| Crystal | Space group | Case | measured | Method | Remark | Volume per atom [Å³ per atom] |
|---|---|---|---|---|---|---|
| LaCuAs | P-6m2 | - | - | SevenNet-0 (machine-learned potential) | - | 21.8 |
| Al1 Ga2 P3 | I-4m2, no. 119 | - | - | AM05 | - | 20.6 |
| Cd1 Co1 Se4 Sn1 | I-4, no. 82 | - | - | r2SCAN | not the ground state | 27.3 |
| Fe1 Ni2 Te4 | C2/m, no. 12 | - | - | PET-OMat-S (machine-learned potential) | - | 20.1 |
| Al3PSb2 | Imm2 | - | - | r2SCAN | - | 26.2 |
| Ge1 Ir3 Mn3 Mo3 Si2 | Imm2, no. 44 | - | - | SOGGA | doubtful | 13.2 |
| Ba2 Ru1 | P6_3mc, no. 186 | - | - | r2SCAN | - | 36.8 |
| L12 NbZn3 | - | - | volume = 15.22 Å³/atom (diffraction) | LDA | - | 13.9 |
| Hf3 S2 Se3 Te1 | P3m1, no. 156 | -1.6% biaxial strain in the (0001) plane | - | HSE06+D3(BJ) | - | 23.0 |
| NaAgPbSnCl6 | R3 | - | - | r2SCAN+SOC | - | 28.4 |
| Ni3SnN | Pm-3m | -3% biaxial strain in the (111) plane | - | BLYP | - | 12.5 |
| S1 Se2 Te1 Ti2 | P3m1, no. 156 | - | - | SCAN+rVV10 | - | 23.0 |